First-principles data

Calculations on YSc4N5 [I4/m, tetragonal] with PET-MAD-S 1.6 (machine-learned potential) yield an incompressibility of 180 GPa.

With r²SCAN, we obtain for TiVCo2Si2 [Pmn21] an atomic volume of 12.3 Å^3/atom.

Calculations on VHfZrNbO8 [I-4] with r²SCAN yield a formation energy per atom of -3.25 eV per atom.

Calculations on WMoO4 [Cmmm, orthorhombic] with PET-MAD-S 1.6 (machine-learned potential) yield an atomic volume of 11.0 Å^3/atom.

With HSE06@PBE, we obtain for BiSbTe3 [P2/m] a computed bandgap of 0.46 eV.

With LDA, we obtain for the (0001) surface of hexagonal La2O3 [P-3m1] (12.1 Å film) a surface energy γ of 0.96 J/m2.

Calculations on a Cd_Na center in NaSrIn3P4 [P-43m, cubic] (on 1 of 4 sublattice sites) with r²SCAN yield a ΔE_sub of 0.86 eV.

With PBEsol, we obtain for GaScIn2O6 [R3, rhombohedral] a hole conductivity effective mass (directional harmonic mean) of 1.957 m₀, a Voigt–Reuss–Hill shear modulus of 70.99 GPa, an isotropic Young's modulus in the Voigt–Reuss–Hill (VRH) scheme of 188.2 GPa, a C11 of 305.1 GPa, a C12 of 156.8 GPa and a C13 of 118.5 GPa.

Calculations on the (010) surface of Si2N2O [Cmc21] (8.3 Å film) with PBE yield an ionization potential of 6.55 eV.

Calculations on a sheet of Ge2SeS [Pmc21] (1 layer) with HSE06@PBE yield a computed minimum vertical band gap of 1.941 eV. In experiments on bulk Ge2SeS (alloy, Pnma), the smallest direct gap is 1.38 eV (polarised absorption and photoreflectance).

Calculations on a 2D form of ZnSe [P4/nmm, tetragonal] (4-layer) with PBE+D3(BJ) yield an ionization potential of 5.66 eV. As measured, ZnSe (F-43m) has an ionisation energy of 6.7 eV (sum of band gap and electron affinity).

With LDA, we obtain for Pd2SnGe (100) [Pmn2_1, orthorhombic] (d_slab = 7.1 Å) an average nearest-neighbour interatomic distance of 2.497 Å, a slab thickness between the outermost nuclei of 5.418 Å and a minimum interatomic distance of 2.413 Å.

Calculations on a Ti_Ta center in TaMo3N4 [P-6m2, hexagonal] (on 1 of 4 sublattice sites) with PBEsol yield a ΔE_sub of -1.10 eV.

Calculations on CO2 [P3_121, trigonal] with MACE-MPA-0 (machine-learned potential) yield an atomic volume of 7.4 Å^3/atom. Experimentally, CO2 (Pa-3) has a volume of 14.82 Å³/atom (150 K, diffraction).

With PBEsol, we obtain for α-quartz SiO2 (0001) (d_slab = 9.1 Å) an average nearest-neighbour interatomic distance of 1.593 Å, a slab thickness between the outermost nuclei of 8.159 Å and a minimum interatomic distance of 1.521 Å.

Calculations on MgInAl10 [C2/m] with PBE yield an atomic volume of 17.8 Å^3/atom.